DFT results

formula  space group  system  method  average volume per atom [Å³/atom]  experiment
Ca3MgCdO5  P3m1  -  DFT (r2SCAN)  13.6  -
Ru3Ge  C2/m  -  DFT (LDA)  13.2  -
TaS2  P63/mmc  no spin  DFT (r2SCAN)  20.4  TaS2 (P63/mmc): volume = 19.18 Å³/atom (diffraction)
Sr7Ag24BeF48  Cm  -  DFT (r2SCAN)  16.4  -
Y₂Zr₅O₁₂S  P2₁/m  -  r2SCAN+rVV10  12.4  -
LiAgF₄  Cmc2₁  -  r2SCAN+rVV10  11.8  -
RuOsTe₄  P2₁/c  -  r2SCAN+rVV10  22.0  -
BaZrGe₃O₉  P6̄c2  -  DFT (r2SCAN)  15.7  -
YSc₄O₆  Cmcm  -  DFT (r2SCAN)  11.5  -
Pd₅Cd  C2/m  -  DFT (LDA)  14.7  -
RbF·H₂O  Cm  -  r2SCAN+rVV10  14.1  -
Mn5FeGe3  P63/mcm  -  DFT (r2SCAN)  13.8  -
ZnPSe₂S  P1̄  -  hybrid DFT (HSE06)  26.3  -
Gd₁₂Mg₃Al₁₀Si₆O₄₈  R3̄  -  DFT (r2SCAN)  11.3  -
Pt₆Al₃Ge₂Si  P2₁  -  DFT (r2SCAN)  15.7  -
BaRuO3  Pmn21  -  r2SCANh  14.7  BaRuO3 (R-3m): volume = 13.78 Å³/atom (diffraction)